Crystal  Symmetry  Functional  Remark  Result  experiment
FeSm2CaS5  I4/mcm, No. 140  DFT-r2SCAN  4f moments left out; the magnetic order is undecided  largest local moment 3.21 μ_B; net magnetization 0.24 T; unsigned degree of spin polarisation at EF 100 %; min(E_non-FM) − EFM -2 meV per magnetic atom  -
Ni5Pd  Cmmm  DFT-r2SCAN  -  largest local moment 0.86 μ_B; net magnetization 0.71 T; unsigned degree of spin polarisation at EF 77 %; min(E_non-FM) − EFM 82 meV per magnetic atom  -
AlNi6Si  P4/mmm, No. 123  DFT-r2SCAN  -  largest local moment 0.26 μ_B; net magnetization 0.17 T; unsigned degree of spin polarisation at EF 72 %; min(E_non-FM) − EFM 11 meV per magnetic atom  -
GdSi2  P6/mmm  DFT-r2SCAN  -  largest local moment 7.12 μ_B; net magnetization 0.00 T; unsigned degree of spin polarisation at EF 0.00 %; min(E_non-FM) − EFM -76 meV per magnetic atom  -
Ti16Fe15Sb  Fm-3m  DFT-r2SCAN  -  largest local moment 2.15 μ_B; net magnetization 0.23 T; unsigned degree of spin polarisation at EF 16 %  -
double perovskite MoErSr2O6  -  r2SCAN+rVV10  4f moments left out; the magnetic order is undecided  largest local moment 0.51 μ_B; net magnetization 0.09 T; min(E_non-FM) − EFM 2 meV per magnetic atom  -
Ba4ZnO  C2/m  DFT-r2SCAN  -  largest local moment 0.06 μ_B; net magnetization 0.00 T; unsigned degree of spin polarisation at EF 0.00 %  -
VMnO4  Imma, No. 74  DFT-r2SCAN  -  largest local moment 3.14 μ_B; net magnetization 0.00 T; min(E_non-FM) − EFM -62 meV per magnetic atom  -
Sn2Pd5Mn3  R-3m, No. 166  r2SCAN+rVV10  -  largest local moment 4.23 μ_B; net magnetization 0.63 T; unsigned degree of spin polarisation at EF 6 %; min(E_non-FM) − EFM -13 meV per magnetic atom  -
Ga4CoFe  I4/mmm, No. 139  DFT-r2SCAN  -  largest local moment 1.95 μ_B; net magnetization 0.07 T; unsigned degree of spin polarisation at EF 56 %  -
cubic perovskite MoBaO3  Pm-3m, No. 221  DFT-r2SCAN  -  largest local moment 0.82 μ_B; net magnetization 0.00 T; unsigned degree of spin polarisation at EF 0.00 %; min(E_non-FM) − EFM -115 meV per magnetic atom  -
AlFe3Sc2  P6_3/mmc, No. 194  DFT-r2SCAN  -  largest local moment 2.42 μ_B; net magnetization 0.00 T; unsigned degree of spin polarisation at EF 0.00 %; min(E_non-FM) − EFM -22 meV per magnetic atom  -
Ba9Ca17MnO27  P3m1  r2SCAN0  the magnetic order is undecided  largest local moment 4.42 μ_B; net magnetization 0.07 T  -
PdV6Ge  Pm-3, No. 200  DFT-r2SCAN  -  largest local moment 0.85 μ_B; net magnetization 0.00 T; unsigned degree of spin polarisation at EF 0.00 %; min(E_non-FM) − EFM -5 meV per magnetic atom  -
IrGdGe  Pnma, No. 62  r2SCAN+rVV10  -  largest local moment 7.07 μ_B; net magnetization 0.00 T; unsigned degree of spin polarisation at EF 0.00 %; min(E_non-FM) − EFM -6 meV per magnetic atom  -
Gd2Si  I4/mcm, No. 140  DFT-r2SCAN  -  largest local moment 7.47 μ_B; net magnetization 2.46 T; unsigned degree of spin polarisation at EF 1 %; min(E_non-FM) − EFM 54 meV per magnetic atom  -
Bi7CoAl8B16O48  C2, No. 5  DFT-r2SCAN  the magnetic order is undecided  largest local moment 2.76 μ_B; net magnetization 0.04 T; min(E_non-FM) − EFM 0.0 meV per magnetic atom  -
Ni2GaO2(BO3)  Pbam  r2SCAN+U  -  largest local moment 1.70 μ_B; net magnetization 0.00 T; min(E_non-FM) − EFM -5 meV per magnetic atom  -
D03 AlFe3  -  DFT-r2SCAN  -  largest local moment 2.64 μ_B; net magnetization 1.79 T; unsigned degree of spin polarisation at EF 71 %; min(E_non-FM) − EFM 121 meV per magnetic atom  ordered moment = 1.5 μB (for Fe), saturation magnetisation = 1.1 T (293 K)
Ga3Fe5  Cmmm, No. 65  r2SCAN+rVV10  -  largest local moment 2.76 μ_B; net magnetization 1.51 T; unsigned degree of spin polarisation at EF 13 %; min(E_non-FM) − EFM 73 meV per magnetic atom  -
W7RuY16O48  P1, No. 1  DFT-r2SCAN  the magnetic order is undecided  largest local moment 0.97 μ_B; net magnetization 0.02 T; min(E_non-FM) − EFM 0.0 meV per magnetic atom  -
CrLa3Si6O18  P312, No. 149  DFT-r2SCAN  the magnetic order is undecided  largest local moment 2.52 μ_B; net magnetization 0.09 T; min(E_non-FM) − EFM 0.0 meV per magnetic atom  -
SrCuO4  P-1, No. 2  r2SCAN+U+rVV10  -  largest local moment 0.28 μ_B; net magnetization 0.00 T; min(E_non-FM) − EFM -42 meV per magnetic atom  -
Sc3Mn4Ge4  Immm  DFT-r2SCAN  -  largest local moment 3.47 μ_B; net magnetization 0.00 T; unsigned degree of spin polarisation at EF 0.00 %; min(E_non-FM) − EFM -117 meV per magnetic atom  -
Sn8CrGe7F48  Fmmm, No. 69  DFT-PBEsol  the magnetic order is undecided  largest local moment 1.57 μ_B; net magnetization 0.02 T; min(E_non-FM) − EFM 0.0 meV per magnetic atom  -
La5Ge4  Pnma  r2SCAN+rVV10  -  largest local moment 0.13 μ_B; net magnetization 0.04 T; unsigned degree of spin polarisation at EF 18 %  -
Ti4Fe  I4/m  DFT-r2SCAN  -  largest local moment 1.13 μ_B; net magnetization 0.11 T; unsigned degree of spin polarisation at EF 0.00 %; min(E_non-FM) − EFM 8 meV per magnetic atom  -
Al4Fe3Re2  C2/m, No. 12  DFT-r2SCAN  -  largest local moment 2.64 μ_B; net magnetization 0.26 T; unsigned degree of spin polarisation at EF 6 %; min(E_non-FM) − EFM -16 meV per magnetic atom  -
CrScTeO6  P321, No. 150  DFT-r2SCAN  the magnetic order is undecided  largest local moment 2.42 μ_B; net magnetization 0.12 T; min(E_non-FM) − EFM -5 meV per magnetic atom  -
In2Sc4C  I4/mmm, No. 139  DFT-r2SCAN  the magnetic order is undecided  largest local moment 0.04 μ_B; net magnetization 0.03 T; unsigned degree of spin polarisation at EF 36 %  -
thiospinel CoRh2S4  Fd-3m  r2SCANh  -  largest local moment 2.39 μ_B; net magnetization 0.00 T; min(E_non-FM) − EFM -47 meV per magnetic atom  -
PdCrTe4  P2/m  r2SCAN+rVV10  -  largest local moment 3.03 μ_B; net magnetization 0.00 T; unsigned degree of spin polarisation at EF 0.00 %; min(E_non-FM) − EFM -25 meV per magnetic atom  -